Calculated properties

CrVO3 in R-3 | r2SCAN+U | V/N: 9.9 Å³ per atom
ScNi4B in P6/mmm | r2SCAN | net spin moment: 0.00 μ_B/atom
RaFe2As2 in I4/mmm | r2SCAN | largest atom-resolved magnetic moment: 2.94 Bohr magnetons | magnetisation μ0M: 0.00 T | magnitude of the spin polarization at the Fermi level: 0.0 % | energy of the lowest non-ferromagnetic order relative to the ferromagnetic state: -301 meV per magnetic atom
LaMnFeO6 in P312 | r2SCAN | V/N: 12.1 Å³ per atom
anti-Ruddlesden-Popper Ba4Sb2O in I4/mmm | HSE06 | computed band-gap energy: 1.16 eV
Nd2Cr9O10 in P-42m | r2SCAN | V/N: 12.6 Å³ per atom
Mn4Ru2TlTe2 in I4/mmm | r2SCAN | net spin moment: 0.00 μ_B/atom
zinc-blende MnAs | r2SCAN | computed band-gap energy: 0.00 eV; vs expt.: MnAs (P63/mmc): band gap = 0 eV (a metal, no gap)
TiFe2Be in Fm-3m | r2SCAN | in-plane strain for the best simple symmetry-conserving match to (111)-oriented GaAs: 0.8 %
SrH2SiO4 in I-42d | r2SCAN | ρ: 3.55 g/cm^3 | E_compound − E_competing phases: 16 meV atom⁻¹ | E_coh: 5.24 eV/atom
Co2TiSi in Fm-3m | r2SCAN | ρ: 6.90 g/cm^3 | E_compound − E_competing phases: -98 meV atom⁻¹ | E_coh: 5.39 eV/atom | electronic DOS g(EF): 0.20 per eV per atom
Mn6Co4Ga2Al3 in I4/mmm | r2SCAN (remark: the magnetic order is undecided) | net spin moment: 0.27 μ_B/atom